DFT results

Within HSE06@PBE, Ge4Si (C2/m) is found to have a computed band gap of 0.9 eV. Measurements on Ge0.8Si0.2 (alloy, Fd-3m) find a band gap of 0.86 eV (single crystal). The (110) surface of NaI (Fm-3m) (6.8 Å film) was studied in vdW-DF-cx, where its computed band gap equals 2.9 eV. Experimentally, bulk NaI (rock salt, Fm-3m) has a band gap of 5.9 eV (mostly low-temperature values). cubic GaAs was studied in HSE06@PBE, where its computed band gap equals 1.2 eV. In experiments on it, the band gap is 1.42 eV (zincblende, 300 K, spectroscopic ellipsometry). A (11-20) slab of MoC (thickness t ≈ 7 Å) was studied in PBEsol, where its computed band gap equals 0.0 eV.